Formula, Space group, System, Functional, Calculated band gap Eg [eV], experiment
Sn10Ca3Sr3, "C2, monoclinic", -, HISS, 0.00, -
SnAu4Y(101) surface, "P4/mmm, tetragonal", t_film = 13.5 Å, HSEsol, 0.00, -
LaRu2GeN, Cmcm, -, HSE06 hybrid DFT, 0.00, -
Al2GaAs3, "Pmn21, orthorhombic", -, DFT-LDA, 1.19, -
PbSrBaGe, "C2, monoclinic", -, TM, 0.00, -
PbVO3Cl, Pnma, "(001) surface, 10.7 Å film", HSE06 hybrid DFT, 3.14, "bulk PbVO3Cl (Pnma): band gap 2.25 eV (powder, diffuse reflectance)"
Y5AsSb4, "I4/mmm, tetragonal", -, HSE12, 0.00, -
Zr2Hf3CN4(110) surface, "I4mm, tetragonal", t_film = 6.8 Å, HSE06 hybrid DFT, 0.00, -